First-principles data

## Ba3PtO4 (space group I4/mmm)
r2SCAN results
Pt–O nearest-neighbor distance: 2.04 Å
Ba–O nearest-neighbor distance: 2.48 Å

## Ag2HgSnTeS3 (space group Cm, #8)
r2SCAN + spin-orbit coupling results
remark: The undoped crystal's own electrons and holes change the coefficient by 10 μV/K or more up to 10¹⁹ per cm³ at 300 K, up to 10²⁰ at 600 K and up to 10²⁰ at 900 K, and the second set's often at heavier doping and lower temperature too. Those values, of which some even have their sign reversed, hang on the gap, and on giving electrons and holes the same relaxation time. r2SCAN usually makes a gap too narrow. HSE06 gives these bands a gap of 0.66 eV
ni at 300 K: 4.4e+17 cm^-3
ni at 600 K: 4.5e+18 cm^-3
ni at 900 K: 1.4e+19 cm^-3

## MnNb4O12 (space group P1), at 300 K
r2SCAN+U results
lattice thermal conductivity along the a axis within a single 100 nm grain: 3.5 W m-1 K-1
intragranular κ_lat along the b axis (grain size 100 nm): 3.5 W m-1 K-1
lattice thermal conductivity κL of an individual 100 nm crystallite along the c axis: 2.7 W m-1 K-1

## yttrium oxyorthogermanate (space group P2_1/c, #14)
r2SCAN results
rms displacement of O along the a axis at 298 K: 0.089 Å
square root of the b-axis mean-square displacement of O at 298 K: 0.078 Å
square root of the c-axis mean-square displacement (MSD) of O at 298 K: 0.089 Å

## SrMo2O4(AsO4)2 (space group P2_1/c, #14), hole transport
r2SCAN + spin-orbit coupling results
remark: The holes are so heavy that they may hop rather than move in bands, which the calculation assumes
Seebeck coefficient α for a doping density of 1e+18/cm³ at 600 K: 801 uV/K
Seebeck coefficient α for a doping density of 1e+19/cm³ at 600 K: 603 uV/K
Seebeck coefficient α for a doping density of 1e+20/cm³ at 600 K: 404 uV/K
Seebeck coefficient α for a doping density of 1e+21/cm³ at 600 K: 203 uV/K

## Ba3SrCa2Te6 (space group C2/m, #12), hole transport
r2SCAN + spin-orbit coupling results
(PF/τ)_max (300 K): 5.5 ×10¹⁰ W/(m K² s)
(PF/τ)_max (600 K): 15 ×10¹⁰ W/(m K² s)
(PF/τ)_max (900 K): 25 ×10¹⁰ W/(m K² s)

## cobalt monogermanide (space group Pnma, #62)
r2SCAN results
first moment of the normalized phonon density of states: 208 cm⁻¹
first-moment Debye temperature: 399 K
largest phonon band gap: 0 cm⁻¹
vibrational zero-point energy: 38.7 meV per atom
cV(298 K): 0.347 J/g·K
observed: CoGe (P213): Debye temperature = 403 K (calorimetric, T^3 term of the low-temperature heat capacity)

## Mg2Al2Se3S2 (space group P-3m1, #164)
r2SCAN+rVV10 results
volume: 22.0 Å^3/atom